Computed values

Calculations on Sb₂Po₂Se (No. 166) with r2SCAN+rVV10 yield a volume per atom of 32 A^3/atom.
With r²SCAN, we obtain for Gd2SnS5 (Pbam) a volume per atom of 21 A^3/atom. When it is measured, the volume is 20.85 Å³/atom (293 K, diffraction).
With r²SCAN, we obtain for Fr₂EuP₂O₇ (No. 15) a volume per atom of 18 A^3/atom.
With r2SCAN+rVV10, we obtain for SrCa₂PbBr₈ (No. 10) a volume per atom of 34 A^3/atom.
Calculations on BaCu(SeO₃)₂ (No. 14) with r2SCAN+U yield a volume per atom of 16 A^3/atom. When BaCu(SeO3)2 (C2/c) is measured, the volume is 16.47 Å³/atom (diffraction).
With r²SCAN, we obtain for Ag3Zn2In2 (P-1) a volume per atom of 19 A^3/atom.
Calculations on Sr3NiRu2O9 (P-3m1) with r2SCAN+U yield a volume per atom of 12 A^3/atom.
With r²SCAN, we obtain for LiEuAs (No. 62) a volume per atom of 22 A^3/atom.
With r2SCAN+rVV10, we obtain for C11H12N4 (P-1) a volume per atom of 9 A^3/atom.
With r²SCAN, we obtain for Rb3Y3PuO8 (R-3m) a volume per atom of 18 A^3/atom.
Calculations on ordered CaAuSb₀.₅As₀.₅ (No. 156) with r²SCAN yield a volume per atom of 24 A^3/atom.
Calculations on Zr₂Nb₄Au₃C₃ (No. 15) with r²SCAN yield a volume per atom of 16 A^3/atom.